Task: estimate the HSE06 hybrid DFT result for double perovskite MgLa2GeO6.
Answer: computed band gap 5.99 eV

Task: estimate the r²SCAN+rVV10 result for ThMg2I6 (space group P3m1).
Answer: computed band gap 0.40 eV

In experiments on Hg3Te2I2 (monoclinic, C2/c), the band gap is 2.1 eV.
Task: estimate the HSE06+D3 result for Hg3Te2I2 (space group I2_13).
Answer: computed band gap 2.37 eV

Task: estimate the GW (G₀W₀@HSE06) result for beta-SrCN2 (start: HSE06).
Answer: computed band gap 5.88 eV

Q: What does HSE06 hybrid DFT give for YSrCsBr6 (space group Pc)?
A: The computed band gap is 5.32 eV.

Task: estimate the GGA-PBEsol result for BiRb2CsF6 (space group R3).
Answer: computed band gap 4.87 eV

Task: estimate the GW (G₀W₀@r²SCAN) result for Rb2As3 (space group Fmmm).
Answer: computed band gap 1.54 eV

Task: estimate the r2SCAN meta-GGA result for GaZnKAs2 (space group P3m1).
Answer: computed band gap 0.00 eV

Task: estimate the GW (G₀W₀@r²SCAN) result for double perovskite TaInBa2O6.
Answer: computed band gap 6.35 eV

Q: What does GW (G₀W₀@r²SCAN) give for Ba2SmNbO6 (space group Fm-3m) (remark: 4f levels left out)?
A: The computed band gap is 4.92 eV.

Q: What does HSE06 hybrid DFT give for Sc2CF2 (space group P-3m1)?
A: The computed band gap is 1.85 eV.

In experiments on TaTlS3 (Pnma), the band gap is 0.78 eV (chain structure of edge-sharing double octahedra, powder, optical measurement).
Task: estimate the HSE06 hybrid DFT result for TaTlS3 (space group Pnma).
Answer: computed band gap 1.10 eV

Task: estimate the DD-RSH-CAM with spin-orbit coupling result for Ga2CaSe4 (space group Cccm).
Answer: computed band gap 3.12 eV

Q: What does PBE+U give for Ni3O4 (space group Cmmm)?
A: The computed band gap is 1.23 eV.

Task: estimate the HSE06 hybrid DFT result for In3Rb2 (space group I4/mmm).
Answer: computed band gap 0.49 eV

Q: What does HSE06 hybrid DFT give for TlKTe2 (space group I222)?
A: The computed band gap is 0.00 eV.

Q: What does HSE06 hybrid DFT give for RbAgGe2S5 (space group P2221)?
A: The computed band gap is 2.83 eV.

Task: estimate the DD-r²SCANH result for Na5VO8S (space group Pc).
Answer: computed band gap 8.42 eV

Task: estimate the HSE06 hybrid DFT result for InCuRb2Br6 (space group Fm-3m).
Answer: computed band gap 0.47 eV

Task: estimate the HSE06 hybrid DFT result for TlAsSe2 (space group R-3m).
Answer: computed band gap 0.43 eV

Q: What does r2SCAN meta-GGA give for Co2O5S (space group C2/m)?
A: The computed band gap is 0.84 eV.

Task: estimate the HSE06 hybrid DFT result for ZrSc2S5 (space group C2/m).
Answer: computed band gap 1.88 eV

As measured, ZnGeN2 (Pna21) has a band gap of 3.3 eV (approximate value).
Task: estimate the r2SCAN meta-GGA result for ZnGeN2 (space group P-42c).
Answer: computed band gap 1.67 eV

Task: estimate the r²SCAN+U result for FeO (space group P4_2/m).
Answer: computed band gap 1.50 eV

Task: estimate the HSE06 hybrid DFT result for PbSiN2 (space group I-42d).
Answer: computed band gap 0.89 eV

Task: estimate the r²SCANh result for NaLiO (space group P4/nmm).
Answer: computed band gap 5.11 eV

Q: What does PBE0 give for LiBF4 (space group P1)?
A: The computed band gap is 11.09 eV.

Q: What does HSE06 hybrid DFT give for TcFeLiO4 (space group Imma)?
A: The computed band gap is 1.67 eV.

Task: estimate the r²SCANh result for TlBO3 (space group C2/c).
Answer: computed band gap 2.41 eV

Task: estimate the r2SCAN meta-GGA result for TiCoB3 (space group Imma).
Answer: computed band gap 0.00 eV

Experiment gives Co2GeO4 (Fd-3m) a band gap of 3.16 eV (diffuse reflectance).
Task: estimate the HSE06 hybrid DFT result for spinel Co2GeO4.
Answer: computed band gap 3.03 eV

Q: What does r2SCAN meta-GGA give for Ir3LaSi2 (space group P6/mmm)?
A: The computed band gap is 0.00 eV.